Calculated properties

Al4SbAs3 (space group P-43m), +1.5% uniaxial strain along [001] / PBE / atomic volume 25.3 A^3/atom
InScY2N4 (space group R3m, No. 160) / PBE / atomic volume 13.5 A^3/atom
L12 FePd3 (space group Pm-3m, No. 221) / revPBE / atomic volume 15.0 A^3/atom
Zn2SeTe (space group P3m1, No. 156), +3% uniaxial strain along [0001] / Stillinger-Weber (force field) / atomic volume 26.0 A^3/atom
thorium titanate (space group C2/m, No. 12), +2% uniaxial strain along [001] / r2SCAN / atomic volume 13.0 A^3/atom; vs expt.: unstrained ThTi2O6 (C2/m): volume 12.86 Å³/atom (diffraction)
TiZrN2 (space group P4/mmm, No. 123) / RPBE / atomic volume 11.2 A^3/atom
C15 Laves phase V2Ta / PBEsol / atomic volume 14.7 A^3/atom; vs expt.: volume 15.29 Å³/atom (diffraction)
Fe2Mn (space group C2/m, No. 12), -0.8% biaxial strain in the (010) plane / MEAM (force field) / atomic volume 12.0 A^3/atom